Simulation summary

Pd<sub>7</sub>GaAs<sub>2</sub>(100) surface (space group I4/mmm), 5.9 Å thick by PBEsol -> electronic density of states near the Fermi level (within about 0.2 eV) 0.416 states/eV per atom
Sc2S3 (space group Fddd) by vdW-DF3-opt1 -> computed lowest direct bandgap 1.029 eV [measured: optical gap = 2.53 eV (at an unstated temperature, by diffuse reflectance, on a powder)]
RuInPb (space group Imma) by optB86b-vdW (remark: doubtful: it includes the strain energy of another functional's geometry) -> formation energy referenced to the P4/mmm phases of RuIn<sub>2</sub> and RuPb<sub>2</sub> 21.02 meV/atom
Fe2Co3Ni3B4 (space group Amm2) by PBEsol -> formation energy -0.31 eV/atom
Ta10Ge7 (space group P-31m) by LDA -> computed band-gap energy 0.00 eV
BaGa (space group P6<sub>3</sub>/mmc), neutral v<sub>Ga</sub>, 24-atom supercell, Ba-rich conditions by optB88-vdW (remark: doubtful: it includes the strain energy of another functional's geometry) -> formation enthalpy -0.17 eV
ordered K<sub>0.25</sub>Li<sub>1.75</sub>O (space group P-43m) by PBEsol (remark: doubtful: the cell and its end members may not have kept one structure) -> formation energy referenced to the Fm-3m phases of Li<sub>2</sub>O and K<sub>2</sub>O 207.6 meV/atom
CuAu<sub>5</sub>Ag<sub>2</sub>In<sub>6</sub>Sn<sub>2</sub> (space group Fmm2) by SG4 (remark: doubtful) -> electronic density of states near the Fermi level (within about 0.4 eV) 0.325 states/eV per atom
Ca<sub>3</sub>HfTi<sub>2</sub>Ir<sub>3</sub>Ga<sub>3</sub> (space group Imm2) by PBEsol (remark: doubtful) -> electron band mass 0.95 m_e
IrCo<sub>7</sub>Si<sub>8</sub> (space group R3) by r2SCAN -> a 6.272 Å, unit-cell edge length c 15.38 Å
HgAl2S4 (space group I-4), neutral S vacancy, 35-atom cell, from the pure elements by PET-OMat-S (machine-learned potential) -> formation enthalpy 2.25 eV
CdHg<sub>5</sub>Te<sub>6</sub> (space group P3m1), neutral v<sub>Hg</sub> (site 4 of 5), 36 atoms per supercell by LDA -> computed energy separation between the highest filled and lowest empty states 0.000 eV
BaIr<sub>2</sub>(001) surface (space group P4<sub>3</sub>32), 10.0 Å thick by PBEsol+SOC -> electronic density of states near the Fermi level (within about 0.2 eV) 0.731 states/eV per atom
Ta<sub>2</sub>Co (space group I4/mcm), Mo<sub>Co</sub>, 1 in every 8 substituted by AM05 -> electronic density of states near the Fermi level (within about 0.4 eV) 1.004 states/eV per atom
ordered In<sub>0.25</sub>Ga<sub>0.5</sub>Al<sub>0.25</sub>Sb (space group I-42m), neutral In<sub>Al</sub>, 32-atom cell, chemical potentials of the pure elements by r2SCAN -> formation enthalpy 0.18 eV
MgZnPbMnO6 (space group R3) by PBEsol+SOC -> largest local magnetic moment (spin contribution) 2.668 Bohr magnetons, maximum absolute m<sub>orb</sub> over all atomic sites 0.027 Bohr magnetons